First-principles data

compound & space group & system & experimental value & theory & remark & result \\
\hline
Y3Fe4Ga4 & I-43m & (001) surface, 7.3 Å film & - & HSE12 & - & net moment 1.00 μB per atom \\
Hf4ZrS10 & C2/m, no. 12 & sheet, 1L & - & HSE06+D3 & - & cleavage energy 0.24 J/m² \\
Cs2SnCl3Br & I4mm, no. 107 & - & - & r²SCAN+SOC & doubtful: it includes the strain energy of another functional's geometry & energy of formation -1.78 eV per atom \\
(100)-oriented ThCuPO surface & P4/nmm, no. 129 & d_slab = 7.7 Å & - & HSE06 hybrid DFT & - & ionization potential 3.42 eV \\
GaNbO4 & C2/m & - & a = 12.66, b = 3.792, c = 6.615 Å (diffraction, on the paper's own axes) & HSE06 hybrid DFT & - & lattice constant a 12.48 Å; lattice constant b 3.784 Å; lattice constant c 6.606 Å; β of the conventional cell 107.9 ° \\
La6In2Au10Ag3Ga9 & C2, no. 5 & dopant pair: middle & - & DFT (PBEsol) & - & shortest distance between the two In atoms 4.290 Å \\
(110)-oriented CdZnS2 surface & I-42d, no. 122 & d_slab = 6.0 Å & - & MACE-MPA-0 (machine-learned potential) & - & surface energy 0.41 J/m² \\
MgCd3HgSeTe4 & Cm, no. 8 & - & - & r2SCAN meta-GGA & - & volume 33.7 Å³ per atom \\
(11-20)-oriented NaFeO6I surface & P312, no. 149 & d_slab = 5.0 Å & - & HISS & - & electron affinity 5.01 eV \\
Sr2AuAl7 & P4mm & neutral Au interstitial, 40-atom cell, from the pure elements & - & r²SCAN+SOC & doubtful: it includes the strain energy of another functional's geometry & defect formation energy 1.03 eV \\
(100)-oriented KNaMoO2F4 surface & P4/nmm, no. 129 & d_slab = 6.0 Å & - & HISS & doubtful: it includes the strain energy of another functional's geometry & surface energy 0.15 J/m² \\
Ti2MoSb & P4/mmm, no. 123 & Ta dopant on a Ti site (TaTi), 1 out of 16 & - & OFR2 & - & density of states within about 0.4 eV of the Fermi level 0.677 states/eV per atom \\